We ran hybrid DFT (HSE06) on AlNiCrTi (F-43m, #216) (+1.2% strain applied along the [001] axis) and found that its net spin moment is 1.25 μB per atom.

We ran r2SCAN+SOC on ordered Fe2Al0.5Ga0.5B2 (C2/m, #12) and found that its net spin moment is 0.60 μB per atom.

We ran vdW-DF-C09 on CuNiGe3O8 (Cm) (-0.75% biaxial strain in the (100) plane) and found that its net spin moment is 0.15 μB per atom.

We ran DFT (PBEsol) on InCrCu2O4 (C2/m, #12) (remark: not the ground state) and found that its net spin moment is 0.00 μB per atom.

We ran DFT (PBEsol) on CaFeOS (Cmc21) and found that its net spin moment is 0.00 μB per atom.

When CsCl-type MnNi (uniaxially strained by +4.5% along [001], zero transverse strain) is calculated with r2SCAN+SOC, the net spin moment is 2.40 μB per atom.

When zinc blende manganese(II) telluride (in the MgTe lattice) is calculated with DFT (PBEsol), the net spin moment is 2.49 μB per atom.

We ran DFT (r2SCAN) on MnCu4Se4 (I-42m, #121) (under 8 GPa) and found that its net spin moment is 0.36 μB per atom.

We ran SCAN+rVV10 on FeMn3Co4 (Im-3m, #229) and found that its net spin moment is 2.17 μB per atom.

We ran DFT (PBEsol) on ilmenite-type nickel titanium oxide (-0.5% strain applied along the [0001] axis) (remark: not the ground state) and found that its net spin moment is 0.40 μB per atom. In the lab, unstrained NiTiO3 (R-3) shows a saturation moment per atom of 0.446 μB (in a saturating field, 1.5 K, pulsed-field magnetisation).

When MnCuYGe2 (I-4m2, #119) is calculated with DFT-LDA, the net spin moment is 0.56 μB per atom.

When plutonium(III) chloride (PuCl3) (P6_3/m, #176) (ε_biax = +4.5% in the (0001) plane) is calculated with PBEsol+SOC, the net spin moment is 1.17 μB per atom.

We ran SCAN on SnCrO4 (Cmmm, #65) and found that its net spin moment is 0.33 μB per atom.

We ran DFT (PBEsol) on ZnMnLa6N2 (I4/mmm, #139) (ε_biax = -2.4% in the (110) plane) and found that its net spin moment is 0.33 μB per atom.

We ran DFT-LDA on AlTiMg2 (F222, #22) and found that its net spin moment is 0.00 μB per atom.

When CoLuC (P4_2/mmc, #131) is calculated with hybrid DFT (HSE06), the net spin moment is 0.65 μB per atom.

We ran DFT-LDA on iron digermanide (FeGe2) (I4/mcm, #140) (-0.8% strain applied along the [001] axis) and found that its net spin moment is 0.36 μB per atom.

When CoCuCrS4 (P222) is calculated with r2SCAN+rVV10 (remark: doubtful), the net spin moment is 0.29 μB per atom.

When V4GeTe8 (F-43m, #216) is calculated with DFT (PBEsol), the net spin moment is 0.33 μB per atom.

We ran hybrid DFT (HSE06) on Pd5TiSi4 (P4/mmm, #123) (in the TiRu5Si4 lattice) and found that its net spin moment is 0.10 μB per atom.

When L12 CrPt3 (Pm-3m) (+0.75% biaxial strain in the (001) plane) is calculated with WC, the net spin moment is 0.66 μB per atom. Measurements on unstrained CrPt3 (Cu3Au type, Pm-3m) find a saturation moment per atom of 0.545 μB (0 K, ordered state).

We ran PBEsol+SOC on MoVSe3Te (P3m1, #156) and found that its net spin moment is 0.14 μB per atom.

When InHgMoF6 (P312, #149) (in the MoZnInF6 lattice) is calculated with r2SCAN+rVV10, the net spin moment is 0.33 μB per atom.

When SnMnNa2S4 (I-4, #82) (ε_biax = +1% in the (001) plane) is calculated with PBE0, the net spin moment is 0.00 μB per atom.

When nickel thiogallate (NiGa2S4) (C2/m, #12) (-3% strain applied along the [010] axis) is calculated with OFR2, the net spin moment is 0.00 μB per atom.

When AuMnSc2C (P4/mmm, #123) (under 4 GPa) is calculated with DFT-LDA (remark: not the ground state), the net spin moment is 0.32 μB per atom.

When NiSn (P63/mmc) (on the lattice of IrSn) is calculated with BEEF-vdW, the net spin moment is 0.00 μB per atom.

When CoYSi (P4/nmm, #129) is calculated with r2SCAN+SOC, the net spin moment is 0.06 μB per atom.

We ran rMGGAC on FeMn2Si (F-43m, #216) (in the Mn2FeGe lattice) (remark: doubtful) and found that its net spin moment is 0.42 μB per atom.

We ran PBEsol+SOC on Sn2VTiO8 (Immm, #71) and found that its net spin moment is 0.08 μB per atom.

When AuNi3 (Pm-3m) (on the lattice of AuCu3) is calculated with DFT (r2SCAN), the net spin moment is 0.55 μB per atom. Experimentally, unstrained Ni0.75Au0.25 (alloy, Fm-3m) has a saturation moment per atom of 0.32 μB (quenched solid solution, from saturation magnetisation extrapolated to 0 K).

We ran DFT-LDA on Re2CoZn (P4mm) and found that its net spin moment is 0.18 μB per atom.